DFT results

ordered Hf<sub>0.5</sub>Zr<sub>0.5</sub>S<sub>2</sub> (P-4m2); r2SCAN; calculated min. direct gap 1.272 eV
damiaoite (In<sub>2</sub>Pt); PBE; cell volume per atom 22.5 Å³ per atom; vs expt.: volume = 21.37 Å³/atom (diffraction)